We ran GGA-PBEsol on rutile MoO2 in P42/mnm and found that its cell volume per atom is 11.2 Å³/atom. In the lab, it shows a volume of 11.02 Å³/atom (diffraction). We ran GGA-PBE on scandium niobate in #115 (pressure: 5 GPa) and found that its cell volume per atom is 10.5 Å³/atom. When HfZrSe3S3 in Pm is calculated with PBE+D3(BJ), the cell volume per atom is 21.5 Å³/atom. When CdHg<sub>2</sub>ZnTe<sub>4</sub> in #25 (-2.4% [001] uniaxial strain) is calculated with r²SCAN, the cell volume per atom is 33.4 Å³/atom. When Li<sub>3</sub>MoI<sub>6</sub> in #225 (pressure: 15 GPa) is calculated with GGA-PBEsol, the cell volume per atom is 24.8 Å³/atom. We ran GGA-PBEsol on Ga<sub>2</sub>SbAs in #156 (ordered P3m1 structure with 38% unlike-atom pairs) and found that its cell volume per atom is 25.6 Å³/atom. When Nb<sub>3</sub>MoS<sub>7</sub>Se in #156 (+0.5% (0001) biaxial strain) is calculated with GFN1-xTB (tight binding), the cell volume per atom is 16.9 Å³/atom. When TaNbW<sub>2</sub>As<sub>8</sub> in #8 (-1% (100) biaxial strain) is calculated with PET-MAD-S 1.6 (machine-learned potential), the cell volume per atom is 17.5 Å³/atom. When fcc platinum is calculated with GFN1-xTB (tight binding), the cell volume per atom is 17.3 Å³/atom. When Pt (Fm-3m) is measured, the volume is 15.08 Å³/atom (diffraction). We ran GGA-PBEsol on Na<sub>4</sub>RuIrO<sub>6</sub> in #5 and found that its cell volume per atom is 11.2 Å³/atom. We ran MACE-MPA-0 (machine-learned potential) on alumina in #160 and found that its cell volume per atom is 9.3 Å³/atom. Measurements on Al2O3 (R-3c) find a volume of 8.47 Å³/atom (diffraction). When WMoS<sub>2</sub>Se<sub>2</sub> in #187 (+1.5% (0001) biaxial strain) is calculated with PBE+D3(BJ), the cell volume per atom is 19.0 Å³/atom. When B<sub>6</sub>N<sub>5</sub>Sb in #8 is calculated with DFT-LDA, the cell volume per atom is 12.1 Å³/atom. When hcp cadmium is calculated with SevenNet-0 (machine-learned potential), the cell volume per atom is 23.0 Å³/atom. As measured, Cd (P63/mmc) has a volume of 21.59 Å³/atom (diffraction). We ran GGA-PBEsol on HfZr<sub>3</sub>O<sub>8</sub> in #121 (-1.5% (110) biaxial strain) and found that its cell volume per atom is 10.9 Å³/atom. We ran GGA-PBEsol on MgCd<sub>2</sub> in #12 and found that its cell volume per atom is 20.6 Å³/atom. When In<sub>2</sub>AlN<sub>3</sub> in #164 (pressure: 2 GPa) is calculated with GGA-PBE, the cell volume per atom is 11.4 Å³/atom. We ran PET-OMat-S (machine-learned potential) on GaTlSe<sub>2</sub> in #166 and found that its cell volume per atom is 25.2 Å³/atom. When GaTlSe2 (I4/mcm) is measured, the volume is 26.01 Å³/atom (diffraction). When Li<sub>3</sub>Al<sub>2</sub> in #166 (+1% (0001) biaxial strain) is calculated with RPBE, the cell volume per atom is 16.9 Å³/atom. When Ni<sub>2</sub>AgSn in #225 is calculated with PET-OMat-S (machine-learned potential), the cell volume per atom is 14.7 Å³/atom. When cubic strontium stannate is calculated with GGA-PBEsol, the cell volume per atom is 13.3 Å³/atom. In experiments on SrSnO3 (Pnma), the volume is 13.13 Å³/atom (diffraction). When titanium(III) oxyfluoride in #166 is calculated with GGA-PBEsol, the cell volume per atom is 9.9 Å³/atom. When KCuWCl6 in F-43m is calculated with GGA-PBEsol, the cell volume per atom is 23.5 Å³/atom. When Fe<sub>2</sub>CoPd in #65 (+2% (010) biaxial strain) is calculated with GGA-PBEsol, the cell volume per atom is 12.2 Å³/atom. We ran GGA-PBE on palladium monosilicide in #198 and found that its cell volume per atom is 14.5 Å³/atom. In experiments on PdSi (Pnma), the volume is 14.65 Å³/atom (diffraction). We ran PET-OMAD-S+D3(BJ) (machine-learned potential) on LiTaS<sub>3</sub> in #161 and found that its cell volume per atom is 17.8 Å³/atom. We ran CHGNet 0.3.0+D3(BJ) (machine-learned potential) on InGa<sub>3</sub>As<sub>2</sub>Sb<sub>2</sub> in #6 and found that its cell volume per atom is 26.8 Å³/atom. We ran DFT-LDA on Sr<sub>2</sub>AsH in #123 (-2% (001) biaxial strain) and found that its cell volume per atom is 24.0 Å³/atom. When InGaAsSb in #160 is calculated with PBE+D3(BJ), the cell volume per atom is 29.2 Å³/atom. When PdRuFe<sub>4</sub> in #67 is calculated with GGA-PBE, the cell volume per atom is 13.0 Å³/atom. We ran GGA-PBEsol on CuGa5Se8 in F-43m and found that its cell volume per atom is 21.3 Å³/atom. We ran rev-vdW-DF2 on VSnS<sub>2</sub>Se<sub>2</sub> in #156 (-0.8% (0001) biaxial strain) and found that its cell volume per atom is 21.6 Å³/atom.